Calculations on MoReSe4 (No. 187) (pressurized to 4.5 GPa) with PBE+D3(BJ) yield a lattice constant a of 3.195 Å, a lattice constant c of 12.26 Å, a density of 9.162 g/cm³, a mean distance to the nearest neighbour of 2.511 Å, a shortest distance from Se to its first shell of neighbours of 2.505 Å and a longest distance from Se to its first shell of neighbours of 2.516 Å.
With r2SCAN, we obtain for Cu2NI (No. 119) (pressurized to 8 GPa) a density of states within about 0.2 eV of the Fermi level of 0.591 states/eV per atom and a mean Fermi velocity of 3.655 10⁵ m/s.
Calculations on an isolated sheet of NbSSe (in-plane uniaxial ε = +0.75%, ⊥ shortest lattice translation) with RPBE+SOC yield a density of states within about 0.2 eV of the Fermi level of 0.932 states/eV per atom.
With PBE+U, we obtain for Mg2Co2Ir2O9 (P-3c1) a magnetic moment of 0.13 μB/atom.
With GFN1-xTB (tight binding), we obtain for In6GaAlN8 (No. 6) a bulk modulus of 81 GPa.
With LDA, we obtain for Zn3STe2 (No. 119) (remark: doubtful: it includes the strain energy of another functional's geometry) a formation energy of -0.48 eV/atom.
Calculations on LaSc2RuO6 (No. 146) with PBEsol yield a density of 5.721 g/cm³, a mean distance to the nearest neighbour of 2.061 Å, a lattice constant a of 5.444 Å, a lattice constant c of 14.45 Å and a mean distance from the Ru site to its 6 nearest neighbours of 2.088 Å.
Calculations on EuSmB12 (No. 225) with PBE+U yield a lattice constant a of 8.289 Å.
With r2SCAN, we obtain for WReO6 (No. 123) (Pmm2 starting configuration) a density of states within about 0.4 eV of the Fermi level of 0.165 states/eV per atom and an energy relative to the P4/mmm structure of 0.00 meV/atom.
With r2SCAN+D4, we obtain for wurtzite indium antimonide (No. 186) a volume of 34.8 Å³/atom. Experiment gives InSb (F-43m) a volume of 33.98 Å³/atom (diffraction).
Calculations on GaAl2P3 (No. 156) with HSE06@PBE yield a calculated smallest direct gap of 2.978 eV.
Calculations on Ga2Al2PAs3 (No. 115) ((001) in-plane biaxial strain of -1%) with r2SCAN yield a lattice constant a of 3.939 Å, a lattice constant c of 11.32 Å, a density of 4.245 g/cm³, a mean distance to the nearest neighbour of 2.419 Å, a shortest distance from Al to its first shell of neighbours of 2.388 Å and a longest distance from Al to its first shell of neighbours of 2.438 Å.
With HSEsol, we obtain for CrGaS2Cl2 (No. 25) a largest spin moment on one atom of 3.050 μB.
With rigid-ion Morse (force field), we obtain for quartz (silica) (No. 154) a volume of 12.7 Å³/atom. As measured, it has a volume of 12.56 Å³/atom (diffraction).
With r2SCAN, we obtain for Ti2Ta2Ir5Ni (P4mm) (remark: doubtful: it includes the strain energy of another functional's geometry) a formation energy of -0.59 eV/atom.
With SevenNet-0 (machine-learned potential), we obtain for Y2NiAlO6 (No. 148) ((0001) in-plane biaxial strain of -1%) a volume of 10.7 Å³/atom.
With PBEsol, we obtain for monoclinic WO3 (P21/c) (-1% biaxial strain in the (001) plane) a longest distance from O to its first shell of neighbours of 2.014 Å and a strain normal to the (001) plane of 0.568 %.
With PET-OMat-S (machine-learned potential), we obtain for Sc2AlGaO6 (Cm) (+2.4% biaxial strain in the (010) plane, other dimensions held) an energy relative to the unstrained cell of 15.15 meV/atom and a mean in-plane stress, positive in tension of 8.483 GPa.
Calculations on Cu3Al (Pmmn) with PBEsol yield a density of states within about 0.2 eV of the Fermi level of 0.315 states/eV per atom and an energy relative to the Pmmm structure of -53.65 meV/atom.
Calculations on Fe6CoPt (No. 38) with PBE yield a calculated band gap of 0.00 eV.
With PBE, we obtain for Y2Sc3AlN6 (No. 12) (pressurized to 5 GPa) a volume of 11.8 Å³/atom.
With PBE, we obtain for zinc-blende boron phosphide ((001) in-plane biaxial strain of +1.6%) an energy relative to the unstrained cell of 6.794 meV/atom and a mean in-plane stress, positive in tension of 5.769 GPa.
Calculations on WC-type molybdenum phosphide ((10-10) in-plane biaxial strain of -2%) with SevenNet-l3i5 (machine-learned potential) yield an energy relative to the unstrained cell of 11.71 meV/atom and a mean in-plane stress, positive in tension of -6.307 GPa.
Calculations on Mg3FeTe4 (No. 115) with LDA yield a formation energy of -0.49 eV/atom.
Calculations on magnesium tin nitride (No. 156) ((0001) in-plane biaxial strain of -3%) with PBE yield a lowest optical phonon at the zone centre (negative if imaginary) of 115.1 cm⁻¹.
Calculations on Au2CuSn3 (No. 12) ((100) in-plane biaxial strain of -3.6%) with PBEsol yield a volume of 20.4 Å³/atom.
With PBE, we obtain for Sc3SbSe3Te3 (Cm) (remark: doubtful) a hole mass (harmonic mean over directions) of 0.370 m_e.
With SevenNet-0 (machine-learned potential), we obtain for AgBiNb4O12 (No. 2) (remark: without LO-TO splitting) a highest zone-center phonon of 914 cm-1.
With PBEsol, we obtain for GeSi4C5 (No. 160) (pressurized to 10 GPa) a density of states within about 0.2 eV of the Fermi level of 0.157 states/eV per atom.
With HSE06@PBE, we obtain for Ga3P2As (No. 8) a calculated smallest direct gap of 1.821 eV.
Calculations on In8P5As2Sb (No. 160) with r2SCAN (remark: doubtful: it includes the strain energy of another functional's geometry) yield a formation energy of -0.33 eV/atom.
With HSE06@PBE, we obtain for 1T-HfSe2 (P-3m1) a calculated smallest direct gap of 2.243 eV. Experiment gives it a smallest direct gap of 2.02 eV (1T, reflectivity).